In experiments on unstrained MnB2 (P6/mmm), the ordered moment is 2.6 μB (for Mn, by neutron diffraction). We ran PBEsol on MnB2 (P6/mmm) (ε_biax = +1.6% in the (0001) plane) and found that its density of states within about 0.4 eV of the Fermi energy is 0.253 states/eV per atom, its largest local magnetic moment (spin contribution) is 2.148 Bohr magnetons, its E_strain is 7.512 meV atom⁻¹ and its mean in-plane stress (negative in compression) is 9.937 GPa.
We ran PBE on ZrSi5C3Ge3 (Pm) and found that its density of states within about 0.4 eV of the Fermi energy is 0.305 states/eV per atom.
We ran r2SCAN on LiNb4O5F (P4/mmm) and found that its density of states within about 0.4 eV of the Fermi energy is 0.203 states/eV per atom.
When V4AlC3 (P63/mmc) (in the V4InC3 lattice) is calculated with TPSS, the density of states within about 0.4 eV of the Fermi energy is 0.457 states/eV per atom.
In experiments on CoPt (P4/mmm), the ordered moment is 1.7 μB (for Co, on a powder). We ran LDA on L10 CoPt (P4/mmm) (AFM, alternating (001) planes) and found that its density of states within about 0.4 eV of the Fermi energy is 1.445 states/eV per atom and its largest local magnetic moment (spin contribution) is 1.711 Bohr magnetons.
When Ru2TiAl3 (Pmmm) is calculated with r2SCAN, the density of states within about 0.4 eV of the Fermi energy is 0.491 states/eV per atom.
When TiCrAlC (P3m1) (-1.5% uniaxial strain along [0001]) is calculated with PBEsol, the density of states within about 0.4 eV of the Fermi energy is 0.608 states/eV per atom, the E_strain is 2.374 meV atom⁻¹ and the uniaxial tensile stress (negative in compression) is -4.174 GPa.
We ran r2SCAN on C14 ScMn2 (P63/mmc) and found that its density of states within about 0.4 eV of the Fermi energy is 1.049 states/eV per atom.
We ran SCAN on WMo3N4 (Fmm2) and found that its density of states within about 0.4 eV of the Fermi energy is 0.421 states/eV per atom.
When Zr2Fe3Ge (P63/mmc) is calculated with WC, the density of states within about 0.4 eV of the Fermi energy is 0.668 states/eV per atom, the spin polarization near the Fermi level is -8.41 % and the largest local magnetic moment (spin contribution) is 1.679 Bohr magnetons.
When LiCo3Fe3Ge4 (R3m) ((11-20) biaxial strain, ε_∥ = +1%, ε_⊥ = 0) is calculated with PBE, the density of states within about 0.4 eV of the Fermi energy is 0.862 states/eV per atom, the spin polarization near the Fermi level is -34.76 %, the largest local magnetic moment (spin contribution) is 1.955 Bohr magnetons, the E_strain is 2.692 meV atom⁻¹ and the mean in-plane stress (negative in compression) is 3.337 GPa.
We ran r2SCAN on W3MoSe2Te6 (Pm) (ε_biax = +1% in the (001) plane) and found that its density of states within about 0.4 eV of the Fermi energy is 0.257 states/eV per atom.
When rocksalt InN is calculated with PBE+D4, the density of states within about 0.4 eV of the Fermi energy is 0.038 states/eV per atom, the polycrystalline shear modulus in the Voigt-Reuss-Hill approximation is 102.1 GPa, the modulus of elasticity (Hill average) is 254.8 GPa, the Poisson's ratio (Voigt–Reuss–Hill average) is 0.248, the longitudinal sound velocity v_l (polycrystalline) is 6.056 km s⁻¹ and the polycrystalline transverse sound velocity is 3.507 km s⁻¹.
When BePd (Pm-3m) (on the lattice of MnPd) is calculated with WC, the density of states within about 0.4 eV of the Fermi energy is 0.423 states/eV per atom.
We ran PBE on TiMo2NiGe8 (Pm) (ε_biax = -3% in the (010) plane) and found that its density of states within about 0.4 eV of the Fermi energy is 0.357 states/eV per atom, its E_strain is 23.70 meV atom⁻¹ and its mean in-plane stress (negative in compression) is -7.931 GPa.
We ran PBE on Ba3TaTi2O9 (P4/mmm) (P = 3 GPa) and found that its density of states within about 0.4 eV of the Fermi energy is 0.188 states/eV per atom.
When Fe3Ni3O8 (Imm2) (uniaxially strained by +1.6% along [001]) is calculated with PBEsol (remark: doubtful), the density of states within about 0.4 eV of the Fermi energy is 0.583 states/eV per atom, the spin polarization near the Fermi level is -85.68 %, the largest local magnetic moment (spin contribution) is 3.139 Bohr magnetons, the E_strain is 1.053 meV atom⁻¹ and the uniaxial tensile stress (negative in compression) is 2.005 GPa.
We ran GFN1-xTB (tight binding) on SnSi5C4Ge2 (P3m1) (uniaxially strained by +2.4% along [1-100]) and found that its density of states within about 0.4 eV of the Fermi energy is 0.108 states/eV per atom, its E_strain is 4.521 meV atom⁻¹ and its uniaxial tensile stress (negative in compression) is 4.084 GPa.
We ran PW91 on ordered Na0.5Li0.5Ge (C2) and found that its density of states within about 0.4 eV of the Fermi energy is 0.323 states/eV per atom.
We ran r2SCAN+rVV10 on Sn2W2S7Se (Pm) and found that its density of states within about 0.4 eV of the Fermi energy is 0.316 states/eV per atom.
We ran PBE on HfWTi2O8 (P-4m2) ((110) biaxial strain, ε_∥ = +3%, ε_⊥ = 0) (remark: doubtful) and found that its density of states within about 0.4 eV of the Fermi energy is 0.450 states/eV per atom and its spin polarization near the Fermi level is 55.43 %.
We ran r2SCAN on VRu2IrO8 (Imm2) (P = 10 GPa) and found that its density of states within about 0.4 eV of the Fermi energy is 0.453 states/eV per atom.
When HfNb3O8 (Immm) is calculated with PBE, the density of states within about 0.4 eV of the Fermi energy is 0.556 states/eV per atom.
When Zr3Al3C5 (P63/mmc) (at 4.5 GPa) is calculated with PBEsol, the density of states within about 0.4 eV of the Fermi energy is 0.093 states/eV per atom.